* Tl2TiFCl4 (P4/mmm): SevenNet-l3i5 (machine-learned potential) lowest zone-centre optic mode frequency (negative when imaginary) 19.93 cm-1
* cubic BaFeO3 (Pm-3m), +1.2% [001] uniaxial strain: PBEsol atomic volume 11.9 Å³/atom [experiment: unstrained BaFeO3 (R3m): volume = 13.08 Å³/atom (293 K, diffraction)]
* La4AsPTe2 (Pmm2), -3% equibiaxial strain in (001): HSE06 electronic density of states near the Fermi level (within about 0.2 eV) 0.255 states/eV per atom, ΔE vs. the undeformed cell 23.28 meV atom⁻¹, mean in-plane normal stress in the tension-positive convention -4.148 GPa
* 2H-NbS2: LDA electronic density of states near the Fermi level (within about 0.2 eV) 0.925 states/eV per atom
* MnCr2SiSe6 (R3), -1% equibiaxial strain in (0001): r2SCAN total magnetic moment per atom 1.10 μ_B/atom
* YZr4Mn5 (P4/mmm): PBEsol+DMFT long-time d-shell moment in the paramagnet (maximum over sites) 1.853 Bohr magnetons, instantaneous d-shell moment (maximum over sites) 2.575 Bohr magnetons, effective mass enhancement 2.499
* LuNi4Ga2Al (R-3m), -1% biaxial strain in the (10-10) plane: r2SCAN a 4.054 Å, c-axis lattice parameter 23.09 Å, theoretical density 8.819 g cm⁻³, mean NN distance 2.417 Å, d_min(Ga–first shell) 2.376 Å, largest Ga–ligand distance in the first coordination shell 3.129 Å
* Au2GeO3 (P21/m): rev-vdW-DF2 ⟨d_NN⟩ (Ge site, 3-fold coordination) 1.880 Å
* C8H6S2 (P21/c), -0.75% [001] uniaxial strain: HSE06+D3 calculated direct gap E_g,dir 3.588 eV, hole eff. mass (directional harmonic avg.) 5.320 m_e, ΔE vs. the undeformed cell 0.061 meV atom⁻¹, longitudinal stress in uniaxial tension (+) or compression (−) -0.032 GPa
* TiC (P63/mmc): r2SCAN bulk modulus B_0 240 GPa [experiment: TiC (Fm-3m): bulk modulus = 240 GPa]
* In5N2Sb3 (Cm): PET-MAD-S 1.6 (machine-learned potential) bulk modulus B_0 63 GPa
* Na3VTe4 (R3m), under 3 GPa pressure: r2SCAN atomic volume 27.5 Å³/atom
* ordered Mg0.8Zn0.2S (R3m), -0.75% [11-20] uniaxial strain: HSE06 calculated direct gap E_g,dir 3.886 eV, ΔE vs. the undeformed cell 0.262 meV atom⁻¹, longitudinal stress in uniaxial tension (+) or compression (−) -0.497 GPa
* NdPd2Sn2 (I4/mmm), -3% uniaxial deformation along [100], cell otherwise fixed: PBEsol total magnetic moment per atom 0.72 μ_B/atom
* BaAl2TiO6 (R32): HSE06 electron effective mass m* 0.92 m_e
* TlBiCl6 (R-3m): r2SCAN electron effective mass m* 0.59 m_e
* In2GaN3 (P-4m2): HSE06 calculated band gap E_g 1.02 eV
* RbLiHfF6 (P312): PET-MAD-S 1.6 (machine-learned potential) atomic volume 17.0 Å³/atom
* Al5PSb4 (R3m), +1% biaxial strain in the (0001) plane: HSE06 calculated direct gap E_g,dir 0.897 eV, hole eff. mass (directional harmonic avg.) 0.222 m_e, ΔE vs. the undeformed cell 2.172 meV atom⁻¹, mean in-plane normal stress in the tension-positive convention 1.274 GPa
* pre-perovskite PbTiO3 (I4/m), -1.2% [001] uniaxial strain: PBEsol ΔE vs. the undeformed cell 1.059 meV atom⁻¹, longitudinal stress in uniaxial tension (+) or compression (−) -1.925 GPa
* BaSi7P10 (P1): WC (remark: doubtful: it includes the strain energy of another functional's geometry) ΔH_f -0.31 eV per atom
* AlFeNi2C (P4/mmm): PET-OMat-S (machine-learned potential) C44 82.21 GPa, Voigt-Reuss-Hill Poisson ratio ν_VRH 0.305, longitudinal sound velocity v_l (polycrystalline) 7.051 km/s, polycrystalline shear wave velocity 3.733 km/s, Debye characteristic temperature from elastic data 566.1 K
* WOs2Ni (P4/mmm), lattice fixed to that of WFe2Ni: r2SCAN electronic density of states near the Fermi level (within about 0.2 eV) 0.396 states/eV per atom, ⟨v_F⟩ 6.914 10⁵ m/s, largest single-site spin moment (m_max) 0.000 Bohr magnetons
* TlAlPAs (I41md): PBEsol electronic density of states near the Fermi level (within about 0.2 eV) 0.383 states/eV per atom